Calculated properties

beta-Ga2Se3 in Cc, +2% uniaxial strain along [001]
functional: GGA-PBEsol
cell volume per atom: 24.7 Å³ per atom
expt.: unstrained Ga2Se3 (Cc): volume = 24.56 Å³/atom (diffraction)

YZr7 in Immm, No. 71
functional: GGA-PBEsol
cell volume per atom: 23.4 Å³ per atom

Y2Mn2Ga2B in C2/m, No. 12, +1% biaxial strain in the (100) plane
functional: HISS
remark: doubtful: it relaxed to a cell whose proportions differ from the given one's by over 8%
cell volume per atom: 17.1 Å³ per atom

HfSe2 in Pnma
functional: LDA
cell volume per atom: 19.7 Å³ per atom